Computed values

IrRhCo8 in P3m1, +1.5% biaxial strain in the (0001) plane | DFT-PBE | volume 12 Å³/atom
AgSrPO₄ in Cmcm, on the lattice of CaAgPO4 | DFT-PBEsol | hole mass (harmonic mean over directions) 1.305 m_e
Zr3GeO8 in I-42m, +2.4% biaxial strain in the (001) plane | HSE06@PBE | computed band gap 5.8 eV
GaScO₃ in Cm | DFT-PBEsol | lowest optical phonon at the zone centre (negative if imaginary) 63.08 cm⁻¹ | mean electronic relative permittivity 4.566 | long-wavelength refractive index (mean over directions) 2.137
PbSn₄Ge₅ in R3m | DFT-PBEsol | density of states within about 0.2 eV of the Fermi level 0.141 states/eV per atom
ordered BiSbS₁.₅Te₁.₅ in Cm | DFT (LDA) | mean electron effective mass 0.16 m_e
In2PBr, sheet, +1.2% biaxial strain in its plane | HSE06@PBE | electron affinity 5.3 eV
ordered CdS₀.₈Se₀.₂ in Cm, +3% biaxial strain in the (010) plane, other dimensions held | AM05 | computed smallest direct gap 0.800 eV
cubic TiSrO₃, at 10 GPa | hybrid DFT (HSE06) | computed band gap 3.5 eV; vs experiment: TiSrO3 (Pm-3m) at ambient pressure: band gap 3.2 eV (powder, photoelectrochemical photocurrent spectrum)
SnO2 in I-4 | r2SCAN+D3(BJ) | mean electron effective mass 0.52 m_e; vs experiment: SnO2 (P42/mnm): electron mass 0.3 m_e (density-of-states)
ordered Cd₀.₅Zn₀.₅Te in R3m, -2.25% biaxial strain in the (0001) plane | DFT-PBEsol (remark: without LO-TO splitting) | highest zone-center phonon frequency 187 cm-1
ordered Y₃Ga₀.₅Al₀.₅N₄ in C2/m | DFT-PBEsol | density 5.956 g/cm³ | mean distance to the nearest neighbour 2.315 Å | lattice constant a 21.44 Å | lattice constant b 3.346 Å | lattice constant c 5.793 Å | β of the conventional cell 95.14 °
NbAg₃S₄ in P4̄3m | DFT (r2SCAN) (remark: without LO-TO splitting) | highest zone-center phonon frequency 390 cm-1
ordered Sn₀.₅Si₀.₅O₂ in I4₁md | DFT-PBEsol (remark: doubtful) | elastic constant C44 97.60 GPa
ordered SnS₁.₅Se₀.₅ in P3m1, +1% biaxial strain in the (0001) plane | PBE+D3(BJ) | lattice constant a 3.746 Å | lattice constant c 11.66 Å | density 4.834 g/cm³ | mean distance to the nearest neighbour 2.622 Å | shortest distance from Sn to its first shell of neighbours 2.602 Å | longest distance from Sn to its first shell of neighbours 2.698 Å
Co₂MnWP₂ in Pmn2₁, +2% biaxial strain in the (100) plane | MACE-MPA-0 (machine-learned potential) | volume 12 Å³/atom